DFT results

Task: estimate the DFT-PBEsol result for Cs3BrI2 [P4/mmm].
Answer: bulk elastic modulus 14 GPa

Q: What does r2SCAN+rVV10 give for PbCdTe2 [R-3m] ((0001) in-plane biaxial strain of +1.5%) (remark: doubtful)?
A: The electronic DOS in a window of about ±0.2 eV centered on the Fermi energy is 0.047 states/eV per atom.

Task: estimate the DFT-PBE result for δ-TiH2 [Fm-3m] (-2.25% biaxial strain in the (110) plane).
Answer: mean atomic volume 7.1 Å³/atom
In the lab, unstrained TiH2 (Fm-3m) shows a volume of 7.25 Å³/atom (diffraction).

Task: estimate the DFT-PBE result for Ta7Mn6B2C6 [P6/m].
Answer: formation energy from the elements -0.07 eV atom⁻¹

Task: estimate the PBE+D3(BJ) result for BiSbSeTe2 [R3m] (+2.4% uniaxial strain along [0001], other dimensions held).
Answer: average nearest-neighbor distance 3.024 angstrom, shortest Bi–neighbor distance in the first coordination shell 3.048 angstrom and longest Bi–neighbour distance in the first coordination sphere 3.081 angstrom

Task: estimate the PET-MAD-S 1.6 (machine-learned potential) result for HfTiNi2Sn2 [Pmn21] (+1.5% biaxial strain in the (100) plane).
Answer: lowest zone-center optical phonon frequency (negative if imaginary) 74.36 cm-1

Task: estimate the DFT-PBE result for delafossite PdCoO2 [R-3m] (+2% biaxial strain in the (0001) plane) (remark: doubtful).
Answer: electronic DOS in a window of about ±0.2 eV centered on the Fermi energy 0.156 states/eV per atom

Task: estimate the DFT-PBEsol result for an isolated sheet of NiPtO4 (biaxial in-plane strain ε = +1%).
Answer: average nearest-neighbor distance 1.916 angstrom, height difference Δz between the highest and lowest atoms 1.876 angstrom, shortest O–neighbor distance in the first coordination shell 1.885 angstrom and longest O–neighbour distance in the first coordination sphere 2.010 angstrom

Q: What does DFT-PBEsol give for CuAu-ordered GaAs0.5P0.5 ((001) in-plane biaxial strain of +2%)?
A: The energy difference ΔE with respect to the unstrained lattice is 6.488 meV atom⁻¹ and the ⟨σ_∥⟩ (tension positive) is 2.345 GPa.

Q: What does DFT (r2SCAN) give for an isolated sheet of AlN?
A: The calculated minimum direct band gap is 4.180 eV.

Task: estimate the MACE-MPA-0 (machine-learned potential) result for In5AlP6 [P-4m2] (uniaxially strained by +2.4% along [001]).
Answer: mean atomic volume 25.7 Å³/atom

Q: What does DFT-PBEsol give for Co [Fm-3m]?
A: The magnetic moment per atom is 1.64 μB per atom.
In experiments on it, the saturation moment per atom is 1.7 μB (fcc, approximate value).

Task: estimate the DFT (r2SCAN) result for Ta4MoS8 [P-3m1] (remark: doubtful: it includes the strain energy of another functional's geometry).
Answer: formation energy from the elements -1.06 eV atom⁻¹

Task: estimate the DFT-PBE result for CdZn2Ga2O6 [R3m].
Answer: mass density 5.926 g cm⁻³, average nearest-neighbor distance 1.997 angstrom, a-axis length 3.270 angstrom, unit cell dimension c 43.44 angstrom and average first-shell bond length around the Ga site 2.034 angstrom

Q: What does DFT-PBEsol give for MgCdZn2S4 [Amm2]?
A: The conduction-band effective mass is 0.17 m0.

Q: What does MACE-MPA-0 (machine-learned potential) give for Mg2Zn3O5 [Imm2] (-1.5% uniaxial strain along [100])?
A: The mean atomic volume is 12.2 Å³/atom.

Task: estimate the PET-OMat-S+D3(BJ) (machine-learned potential) result for ZnCl2 [Pna21].
Answer: mean atomic volume 24.7 Å³/atom
Measurements on ZnCl2 (P21/c) find a volume of 25.33 Å³/atom (diffraction).

Q: What does MACE-MPA-0 (machine-learned potential) give for HfSi5N8 [I-4]?
A: The C11 is 179.1 GPa, the C12 is 323.6 GPa, the C13 is 180.8 GPa, the C33 is 281.2 GPa and the C44 is 115.0 GPa.

Q: What does PET-MAD-S 1.6+D3(BJ) (machine-learned potential) give for La2Sn2O7 [Fd-3m] (-1.5% biaxial strain in the (001) plane)?
A: The energy difference ΔE with respect to the unstrained lattice is 5.500 meV atom⁻¹ and the ⟨σ_∥⟩ (tension positive) is -4.304 GPa.

Q: What does PET-OMAD-S+D3(BJ) (machine-learned potential) give for WCrO6 [Pm]?
A: The mean atomic volume is 14.5 Å³/atom.

Q: What does PBE0@PBE give for SrBiO2I [Cmcm] ((010) in-plane biaxial strain of +0.5%)?
A: The calculated minimum direct band gap is 4.961 eV.

Task: estimate the CHGNet 0.3.0+D3(BJ) (machine-learned potential) result for tetragonal BiOCl [P4/nmm].
Answer: C11 94.33 GPa, C12 60.90 GPa, C13 37.49 GPa, C33 37.20 GPa and C44 -13.17 GPa

Task: estimate the PET-MAD-S 1.6 (machine-learned potential) result for ordered GaP0.5Sb0.5 [R3m].
Answer: mean atomic volume 24.4 Å³/atom

Q: What does DFT-PBEsol give for CaTaNb2O6 [Amm2] ((100) in-plane biaxial strain of -4.5%)?
A: The mean atomic volume is 11.7 Å³/atom.

Task: estimate the revPBE+D3(BJ) result for α-cristobalite SiO2.
Answer: mean atomic volume 12.9 Å³/atom
As measured, SiO2 (P41212) has a volume of 14.27 Å³/atom (296 K, diffraction).

Task: estimate the GLLB-SC result for Na2TaNbO6 [Fm-3m] (+2% uniaxial strain along [110]).
Answer: conduction-band effective mass 0.54 m0

Task: estimate the PBE+D3(BJ) result for NbPt2S2Te4 [P3m1] ((0001) in-plane biaxial strain of -1%).
Answer: a-axis length 3.757 angstrom, unit cell dimension c 16.50 angstrom, mass density 8.705 g cm⁻³, average nearest-neighbor distance 2.601 angstrom, shortest S–neighbor distance in the first coordination shell 2.473 angstrom and longest S–neighbour distance in the first coordination sphere 2.527 angstrom

Task: estimate the AM05 result for WZ InP.
Answer: Θ_D (elastic) 294.4 K
Experimentally, InP (zincblende, F-43m) has a Debye temperature of 420 K (273 K, calorimetric).

Task: estimate the DFT-PBE result for Sn2GeSi [Pmm2] (+2% biaxial strain in the (001) plane).
Answer: energy difference ΔE with respect to the unstrained lattice 5.907 meV atom⁻¹ and ⟨σ_∥⟩ (tension positive) 1.573 GPa

Task: estimate the PET-MAD-S 1.6 (machine-learned potential) result for ordered Sn0.4Ge0.2Si0.4 [R3m].
Answer: bulk elastic modulus 59 GPa

Q: What does MACE-MPA-0 (machine-learned potential) give for Li2MnF4 [Cmmm] ((001) in-plane biaxial strain of -1%)?
A: The energy difference ΔE with respect to the unstrained lattice is 0.754 meV atom⁻¹ and the ⟨σ_∥⟩ (tension positive) is -0.998 GPa.

Q: What does DFT-PBE give for WFe2B3 [C2/m]?
A: The magnetic moment per atom is 0.50 μB per atom.